[r²SCAN] Hf1 S2 (C2/m, monoclinic): D_calc = 5.950 g/cm3, mean nearest-neighbour distance = 2.519 Å, unit-cell parameter a = 18.68 Å, cell parameter along the b axis = 3.678 Å, c lattice constant = 5.915 Å, lattice angle β of the conventional cell = 90.42 ° [experimental value: Hf1 S2 (hexagonal, P-3m1): density = 6 g/cm³]
[r²SCAN] Hg1 Mn3 S2 Te2 (P3m1, trigonal) (remark: not the ground state): D_calc = 5.130 g/cm3, mean nearest-neighbour distance = 2.556 Å, unit-cell parameter a = 4.276 Å, c lattice constant = 13.99 Å, average nearest-neighbor distance at the 4-coordinate Mn site = 2.605 Å
[r²SCAN] zinc-blende MgTe, -1.2% uniaxial strain along [001]: D_calc = 3.751 g/cm3, mean nearest-neighbour distance = 2.795 Å, shortest Mg nearest-neighbour distance = 2.795 Å, maximum first-shell bond length around magnesium = 2.795 Å, mean ε_trans = 0.464 % [experimental value: unstrained MgTe (wurtzite, P63mc): density = 3.85 g/cm³]
[r²SCAN] Lu2 S1 (P4/nmm, tetragonal): D_calc = 9.177 g/cm3, mean nearest-neighbour distance = 2.668 Å, unit-cell parameter a = 3.811 Å, c lattice constant = 9.518 Å, average Lu-site bond length (first coordination sphere) = 2.698 Å
[PBEsol] Co2 Fe3 Pt1 (Cmmm, orthorhombic): D_calc = 11.34 g/cm3, mean nearest-neighbour distance = 2.494 Å, unit-cell parameter a = 3.645 Å, cell parameter along the b axis = 10.83 Å, c lattice constant = 3.565 Å, average nearest-neighbor distance at the 12-coordinate Co site = 2.539 Å
[HSE06] Na2ZrO3 (Cmmm): D_calc = 3.972 g/cm3, mean nearest-neighbour distance = 2.161 Å, unit-cell parameter a = 4.361 Å, cell parameter along the b axis = 10.91 Å, c lattice constant = 3.255 Å, average nearest-neighbor distance at the 5-coordinate Na site = 2.313 Å [experimental value: Na2ZrO3 (C2/c): density = 4 g/cm³]
[r²SCAN] Zr2Cu4ZnAl (P-3m1): D_calc = 7.240 g/cm3, mean nearest-neighbour distance = 2.553 Å, unit-cell parameter a = 4.203 Å, c lattice constant = 7.932 Å, average nearest-neighbor distance at the 11-coordinate Cu site = 2.678 Å
[r²SCAN] ScMoV4 (F-43m): D_calc = 6.317 g/cm3, mean nearest-neighbour distance = 2.660 Å, unit-cell parameter a = 7.130 Å, average nearest-neighbor distance at the 6-coordinate V site = 2.521 Å
[r²SCAN] Cl4 Hg1 Pb1 Tl2 (C2/m, monoclinic): D_calc = 6.394 g/cm3, mean nearest-neighbour distance = 3.008 Å, unit-cell parameter a = 13.54 Å, cell parameter along the b axis = 4.372 Å, c lattice constant = 9.006 Å, lattice angle β of the conventional cell = 111.0 °
[r²SCAN] Al1 Ga3 O4 P4 Zn4 (P1, triclinic): D_calc = 4.560 g/cm3, mean nearest-neighbour distance = 2.044 Å, unit-cell parameter a = 5.857 Å, cell parameter along the b axis = 6.088 Å, c lattice constant = 7.001 Å, mean nearest-neighbour distance of Ga = 1.936 Å
[r²SCAN+D3(BJ)] Bi3 S1 Sb1 Se1 Te4 (Cm, monoclinic): D_calc = 7.161 g/cm3, mean nearest-neighbour distance = 2.945 Å, unit-cell parameter a = 20.39 Å, cell parameter along the b axis = 4.252 Å, c lattice constant = 7.381 Å, lattice angle β of the conventional cell = 96.71 °
[PBEsol] Lu1 Rb1 Se2 (R-3m, rhombohedral): D_calc = 6.084 g/cm3, mean nearest-neighbour distance = 2.954 Å, unit-cell parameter a = 4.097 Å, c lattice constant = 23.56 Å, average nearest-neighbor distance at the 6-coordinate Lu site = 2.815 Å [experimental value: a = 4.129, c = 23.614 Å (153 K, diffraction)]